Task: estimate the DFT (r2SCAN) result for CoPt2 (I4/mmm) (at the lattice parameters of CoCu2).
Answer: DOS near EF (about ±0.2 eV) 0.645 states/eV per atom, avg. Fermi velocity vF 6.099 10⁵ m/s, spin polarization near the Fermi level -37.01 % and largest atomic spin magnetic moment 1.862 μB

Task: estimate the hybrid DFT (HSE06) result for SrO2 (Pa-3).
Answer: formation energy from the elements -1.90 eV atom⁻¹
In the lab, SrO2 (I4/mmm) shows a formation enthalpy of -153.6 kcal/mol (298 K).

Q: What does MACE-MPA-0 (machine-learned potential) give for Ir12Co2Ni (I4/m) (ε_biax = +1.6% in the (001) plane, all other strains zero)?
A: The E(ε) − E(0) is 17.31 meV per atom and the mean in-plane stress (negative in compression) is 11.94 GPa.

Task: estimate the MACE-MPA-0 (machine-learned potential) result for Ge5Si5C4 (R3m) (at a pressure of 8 GPa).
Answer: V/N 14.3 Å^3/atom

Q: What does DFT (PBEsol) give for Rh5Pt (P4/mmm)?
A: The mass density is 14.28 g/cm³, the mean nearest-neighbour distance is 2.663 angstrom, the cell length a is 2.688 angstrom, the lattice parameter c is 11.43 angstrom and the mean bond length between the Pt site and its 12 nearest neighbours is 2.723 angstrom.

Q: What does MACE-MPA-0 (machine-learned potential) give for Ir2Ni4In2C (P4/mmm)?
A: The formation energy from the elements is -0.06 eV atom⁻¹.

Q: What does DFT (PBEsol) give for FeZnPb2O6 (R3) (uniaxially strained by +3% along [0001], zero transverse strain)?
A: The magnetization M is 0.41 μ_B/atom.

Q: What does DFT (LDA) give for Hf2ZrMoO8 (P-42m)?
A: The magnetization M is 0.16 μ_B/atom.

Task: estimate the hybrid DFT (HSE06) result for Mg5SSeTe3 (R3m) (under uniaxial strain of +1.2% in the [1-100] direction).
Answer: V/N 29.9 Å^3/atom

Task: estimate the OFR2 result for Ti2Nb2C3 (R-3m).
Answer: formation energy from the elements -0.82 eV atom⁻¹

Task: estimate the PET-OMAD-S (machine-learned potential) result for PbSi6CGe6 (Cm) (under biaxial strain of -0.5% in the (001) plane).
Answer: V/N 20.0 Å^3/atom

Q: What does SevenNet-l3i5 (machine-learned potential) give for PbGeTeO6 (P-6c2)?
A: The V/N is 14.3 Å^3/atom.

Q: What does revPBE0 give for NiPbCl6 (R-3)?
A: The calculated smallest direct gap is 2.172 eV.

Task: estimate the mTASK result for MgMoN2 (R-3m) (at the lattice parameters of MgTiN2).
Answer: calculated E_gap 0.00 eV

Task: estimate the PBEsol+DMFT result for CsCoS2 (Immm).
Answer: maximum long-time d-shell magnetic moment in the paramagnetic phase 0.667 μB, largest instantaneous d-electron local moment 1.663 μB and quasiparticle mass enhancement factor m*/mb 1.625

Task: estimate the DFT (LDA) result for Rb2SCl4Br2 (I4/mmm) (remark: doubtful: it includes the strain energy of another functional's geometry).
Answer: formation energy from the elements -1.38 eV atom⁻¹

Task: estimate the BLYP result for Au2Ge (Fm-3m) (at the lattice parameters of Au2Si).
Answer: bulk elastic modulus 104 GPa

Q: What does DFT (r2SCAN) give for ZrRu2N (P4/nmm) (at the lattice parameters of ZrNb2N)?
A: The magnetization M is 0.36 μ_B/atom.

Task: estimate the rSCAN result for MgBe3Se4 (P-43m).
Answer: harmonic mean of the directional hole effective masses 0.453 m0

Task: estimate the rSCAN result for a 2D sheet of Hf3TeSeS4.
Answer: electron affinity 4.98 eV

Task: estimate the optPBE-vdW result for C28H20F4N6 (P21/m) (remark: doubtful: the cell isn't fully relaxed).
Answer: lowest optical phonon frequency at Γ (imaginary shown as negative) 20.62 cm-1

Task: estimate the DFT (r2SCAN) result for Cr4NiGaC2 (P-6m2).
Answer: V/N 10.6 Å^3/atom

Q: What does vdW-DF3-opt1 give for Sr2MgAl3 (Cm)?
A: The V/N is 26.2 Å^3/atom.
In experiments on Sr2MgAl3 (P63/mmc), the volume is 29.69 Å³/atom (293 K, diffraction).

Task: estimate the DFT (r2SCAN) result for InAl2N2Sb (P3m1).
Answer: formation energy from the elements -0.26 eV atom⁻¹

Task: estimate the r²SCAN+D3(BJ) result for TeO3 (Ama2) (remark: doubtful).
Answer: harmonic mean of the directional hole effective masses 2.562 m0

Task: estimate the DFT (LDA) result for Zr4RuAu (P4/mmm).
Answer: DOS near EF (about ±0.2 eV) 0.634 states/eV per atom

Q: What does MACE-MPA-0 (machine-learned potential) give for Ta7Pt6 (R-3m)?
A: The V/N is 16.8 Å^3/atom.

Task: estimate the DFT (PBEsol) result for HfTa2SiC3 (R3m).
Answer: calculated E_gap 0.00 eV

Task: estimate the MS2 result for HfTa2VO8 (C222) (at a pressure of 9 GPa).
Answer: calculated E_gap 0.00 eV

Task: estimate the N12-SX result for C13H6Cl2N3O2 (P2_1/c) (ε_biax = -4.5% in the (001) plane, all other strains zero).
Answer: calculated E_gap 1.24 eV

Q: What does PET-OMat-S (machine-learned potential) give for GdAgGe (P6_3/mmc)?
A: The V/N is 22.1 Å^3/atom.
Measurements on GdAgGe (P-62m) find a volume of 20.92 Å³/atom (diffraction).

Task: estimate the DFT (LDA) result for TlGaTe2 (Ama2) (at the lattice parameters of CsGaTe2).
Answer: calculated E_gap 0.79 eV
As measured, unstrained TlGaTe2 (I4/mcm) has a band gap of 0.84 eV (thermal gap from electrical transport).